Simulation summary

Q: What does DFT-LDA give for PdSeO3 [P21/m] (-2.4% biaxial strain in the (001) plane)?
A: The lowest optical phonon at the zone centre (negative if imaginary) is 95.25 cm⁻¹.

Task: estimate the r²SCAN result for diamond cubic tin (external pressure of 1 GPa).
Answer: volume 34.6 Å³/atom
When Sn (Fd-3m) at ambient pressure is measured, the volume is 34.19 Å³/atom (diffraction).

Task: estimate the GGA-PBEsol result for Sc2FeRuIn2 [Amm2] (ε = +3.6% along [100], all other strain components zero) (remark: without LO-TO splitting).
Answer: highest zone-center phonon 271 cm-1

Q: What does GGA-PBEsol give for LiCa2AsO [P4/mmm]?
A: The lowest optical phonon at the zone centre (negative if imaginary) is 108.0 cm⁻¹.

Q: What does AM05 give for NiZrF6 [Fm-3m] (-0.75% equibiaxial strain in (001))?
A: The magnetic moment is 0.25 μB/atom.

Task: estimate the r²SCAN result for HfNi2Si2 [I4/mmm].
Answer: volume 13.3 Å³/atom

Q: What does evGW0@r²SCAN give for Cu3NbS3Se [R3m]?
A: The calculated band gap is 2.67 eV.

Q: What does GGA-PBEsol give for RbK3Na4S4 [I4mm]?
A: The mean electronic relative permittivity is 3.618, the long-wavelength refractive index (mean over directions) is 1.902 and the birefringence (extraordinary less ordinary index) is 0.006.